DFT results

Task: estimate the HSE06@PBE result for the (10-10) surface of wurtzite GaSb in P63mc (11.2 Å film).
Answer: theoretical lowest direct bandgap 1.222 eV
Experiment gives GaSb (P63mc) a band gap of 0.84 eV (nanostructure, monochromated valence EELS onset).

Task: estimate the DFT-r2SCAN result for Mg2Cd2ZnHg3Te8 in Cm.
Answer: theoretical bandgap energy 0.86 eV

Task: estimate the DFT-PBEsol result for F substituting for O in rutile SnO2 in P42/mnm (under +2% of biaxial strain in the (001) plane, 1 in 16).
Answer: ΔE_sub -0.16 eV

Task: estimate the DFT-PBEsol result for the NaAu2CdGe2(1 0 0) surface in No. 44 (8.6 Å slab).
Answer: work function Φ 3.83 eV

Task: estimate the PET-OMat-S (machine-learned potential) result for PbCdSnSe3 in No. 8.
Answer: bulk modulus B0 35 GPa

Task: estimate the AM05 result for Hf2CO in R-3m.
Answer: mean density of states in a window of roughly ±0.4 eV centred on EF 0.271 states/eV per atom

Q: What does DFT-r2SCAN give for the (0001) surface plane of silver (Ag) in No. 166 (4.7 Å slab) (remark: doubtful)?
A: The work function Φ is 4.47 eV.
In experiments on Ag (phase not stated), the work function is 4.3 eV (vacuum work function).

Q: What does GFN1-xTB (tight binding) give for NbW2ReS8 in No. 25 (remark: doubtful: it relaxed to a cell whose proportions differ from the given one's by over 8%)?
A: The mean density of states in a window of roughly ±0.4 eV centred on EF is 0.476 states/eV per atom.

Task: estimate the HSE06@PBE result for c-boron phosphide.
Answer: theoretical bandgap energy 1.99 eV
As measured, it has a band gap of 2.0 eV (300 K).

Task: estimate the DFT-r2SCAN result for a substitutional carbon impurity at the nitrogen site (site 10 of 16) in Si5Ge7N16 in No. 1 (site fraction 1/16) (remark: doubtful: it includes the strain energy of another functional's geometry).
Answer: ΔE_sub 3.00 eV

Task: estimate the DFT-PBE result for AlGa2Nb3N8 in No. 6.
Answer: conduction-band effective mass 1.00 m_e

Task: estimate the r2SCAN+D3(BJ) result for a neutral selenium interstitial in WMo3Se8 in No. 187 (36 atoms/cell).
Answer: theoretical widest gap in the density of states around EF 0.787 eV and theoretical energy gap between occupied and unoccupied states 0.787 eV